Simulation summary

## ReNbS3Se [P3m1]
LDA (VWN) results
net spin moment: 0.02 μB per atom

## Ga3PAs2 [I-4m2], biaxially strained by +2.4% in the (001) plane
PET-MAD-S 1.6+D3(BJ) (machine-learned potential) results
average lattice thermal conductivity at 300 K: 29.93 W/(m K)
κ_L perpendicular to c at 300 K: 33.73 W/(m K)
isotopically pure lattice thermal conductivity κ_pure at 300 K, averaged over x, y and z: 30.55 W/(m K)

## WC-type molybdenum phosphide
LDA results
V/N: 14.0 Å³ per atom
expt.: volume = 14.35 Å³/atom (diffraction)

## Ga2ZnY [P4/mmm]
PBEsol results
C13: 47.66 GPa
C33: 152.5 GPa
C44: 63.40 GPa
direction-averaged Drude plasma frequency: 5.605 eV
free-carrier plasma energy in the ab plane: 5.514 eV
Drude plasma energy ħω_p along the c axis: 5.782 eV

## TiYLa2 [Pmmm]
MS0 results
formation enthalpy: 0.21 eV/atom

## PtSn3S7Se [R3m]
LDA results
remark: doubtful: it includes the strain energy of another functional's geometry
formation enthalpy: -0.54 eV/atom

## ZnAlCu2Mg8 [P422], ε_[001] = +0.5%, uniaxial
PBEsol results
remark: without LO-TO splitting
highest phonon wavenumber at q = 0 (without LO–TO splitting): 302 cm-1

## hexagonal iron germanide
MACE-MPA-0 (machine-learned potential) results
lowest zone-center optical phonon frequency (negative if imaginary): 120.3 cm-1

## FeC2 (iron dicarbide) [Immm]
PBEsol+DMFT results
computed band-gap energy: 0.00 eV

## Ag2SrGe2 [I4/mmm], keeping the SrNi2Ge2 lattice
AM05 results
electronic density of states near the Fermi level (within about 0.2 eV): 0.248 states/eV per atom

## MgIn2HfO6 [R3]
LDA results
conduction-band effective mass: 0.32 m0

## Sn8SSe6Te [Cmmm]
PET-OMAD-S (machine-learned potential) results
formation enthalpy: -0.42 eV/atom

## Cd2SSe [I-42d]
r2SCAN+D4 results
V/N: 26.7 Å³ per atom

## Al4BAs5 [R3m]
MGGAC results
conduction-band effective mass: 0.16 m0

## Hf2OS [P63/mmc]
PBEsol results
lowest zone-center optical phonon frequency (negative if imaginary): 63.82 cm-1

## RhTi2 [I4/mmm]
rev-vdW-DF2 results
lowest zone-center optical phonon frequency (negative if imaginary): 173.0 cm-1